According to r2SCAN, trigonal Al2W3Ti3C4 in P3m1 has a V/N of 12.2 Å³/atom. At the PBEsol level, double perovskite TaAlSr2O6 ([001] axis strained uniaxially by -1.2%) shows a V/N of 11.7 Å³/atom. At the optB86b-vdW level, rhombohedral Au2InSb in R-3m ([1-100] axis strained uniaxially by +2.4%) shows a V/N of 22.9 Å³/atom. According to HSE06, orthorhombic Zn2GeO4 in Cmmm has a V/N of 10.5 Å³/atom. Experimentally, Zn2GeO4 (R-3) has a volume of 13.41 Å³/atom (diffraction).